{"formula": "orthorhombic HfV3N2", "sg": "Amm2, No. 38", "case": "on the lattice of HfZr3N2", "xc": "hybrid DFT (HSE06)", "calculated band gap [eV]": 0.00}
{"formula": "Mg2NbN3", "sg": "C2/c", "xc": "DFT (r2SCAN)", "ω_max(Γ) of the simulation cell [cm^-1]": 795.2}
{"formula": "Sr4Br3Cl5", "sg": "Pm", "case": "+1.8% shear strain between [100] and [010]", "xc": "DFT-PBEsol", "remark": "without LO-TO splitting", "highest phonon wavenumber at q = 0 (without LO–TO splitting) [cm^-1]": 202}
{"formula": "rhombohedral TaW3Mo3Al", "sg": "R3, No. 146", "case": "on the lattice of TaNb3Mo3Al", "xc": "DFT (r2SCAN)", "phonon contribution to the basal-plane electrical resistivity at 300 K [μΩ cm]": 71.37, "c-axis resistivity due to electron-phonon scattering at 300 K [μΩ cm]": 71.00, "e-ph coupling constant": 1.135, "electron mean free path λ (300 K) [nm]": 1.788}
{"formula": "monoclinic RbGeH3", "sg": "P2_1/m, No. 11", "xc": "DFT-PBEsol", "calculated band gap [eV]": 2.24}
{"formula": "triclinic W2Mo2SeS7", "sg": "P1, No. 1", "xc": "HSE06+D3(BJ)", "calculated band gap [eV]": 1.28}
{"formula": "rhombohedral BaZrO3", "sg": "R-3c, No. 167", "xc": "LAK", "remark": "doubtful: it includes the strain energy of another functional's geometry", "ΔHf [eV/atom]": -3.66, "experiment": "BaZrO3 (Pm-3m): formation enthalpy -1780 kJ/mol (298 K, Barin's thermochemical tables)"}
{"formula": "monoclinic SnSi5", "sg": "P2/m, No. 10", "xc": "DFT (r2SCAN)", "elastic Debye temperature θD [K]": 497.5}
{"formula": "CaIn2PbCl6", "sg": "R3", "xc": "PET-MAD-S 1.6 (machine-learned potential)", "softest optical mode frequency at q = 0 (negative if unstable) [cm^-1]": 29.90}
{"formula": "orthorhombic TiTaAl2", "sg": "Cmmm, No. 65", "xc": "SevenNet-0 (machine-learned potential)", "softest optical mode frequency at q = 0 (negative if unstable) [cm^-1]": 82.32}
{"formula": "monoclinic Ca6Se3O2", "sg": "C2/m, No. 12", "case": "+1% biaxial strain in the (001) plane, other dimensions held", "xc": "hybrid DFT (HSE06)", "calculated smallest valence-to-conduction band gap at the same k-point [eV]": 1.107}
{"formula": "orthorhombic WAl2", "sg": "Cmcm, No. 63", "case": "at 1.5 GPa", "xc": "DFT-PBEsol", "softest optical mode frequency at q = 0 (negative if unstable) [cm^-1]": 125.8}
{"formula": "rhombohedral Ca2HgO3", "sg": "R-3m, No. 166", "xc": "DFT-PBEsol", "ΔHf [eV/atom]": -2.21}
{"formula": "rhombohedral NaAlS2", "sg": "R3m, No. 160", "xc": "PET-OMat-S (machine-learned potential)", "softest optical mode frequency at q = 0 (negative if unstable) [cm^-1]": 123.9}
{"formula": "monoclinic Zn2Cd2SeS2Te", "sg": "Cm, No. 8", "xc": "DFT (r2SCAN)", "V/N [Å^3/atom]": 25.4}
{"formula": "tetragonal Ga2SbS4", "sg": "I4/m, No. 87", "xc": "LAK", "remark": "doubtful: a missing or small moment may come from starting with too little spin, or none", "DOS within ~0.2 eV of EF [states/eV per atom]": 0.662}
{"formula": "NbSe4", "sg": "P4/mcc", "xc": "DFT (r2SCAN)", "DOS within ~0.2 eV of EF [states/eV per atom]": 0.249}
{"formula": "tetragonal Hf4ZrCu", "sg": "P4/mmm, No. 123", "xc": "r²SCAN+SOC", "ΔHf [eV/atom]": -0.04}
{"formula": "orthorhombic SrAlGaTe4", "sg": "I222, No. 23", "xc": "DFT-PBEsol", "remark": "doubtful", "static dielectric constant ε0": 13.8}
{"formula": "orthorhombic ordered Rb0.75Na0.25I", "sg": "Cmmm, No. 65", "xc": "DFT (r2SCAN)", "remark": "without LO-TO splitting", "highest phonon wavenumber at q = 0 (without LO–TO splitting) [cm^-1]": 107}
{"formula": "trigonal Ti3Se5Te", "sg": "P3m1, No. 156", "xc": "vdW-DF-cx", "DOS within ~0.2 eV of EF [states/eV per atom]": 0.346}
{"formula": "monoclinic La3Bi6SbAs2", "sg": "C2/m, No. 12", "xc": "DFT-PBEsol", "softest optical mode frequency at q = 0 (negative if unstable) [cm^-1]": 25.86}
{"formula": "rhombohedral Li2CN2", "sg": "R-3m, No. 166", "xc": "MS0", "ΔHf [eV/atom]": -0.73}
{"formula": "hexagonal SrNi2Ga3", "sg": "P6/mmm, No. 191", "xc": "WC", "ΔHf [eV/atom]": -0.41}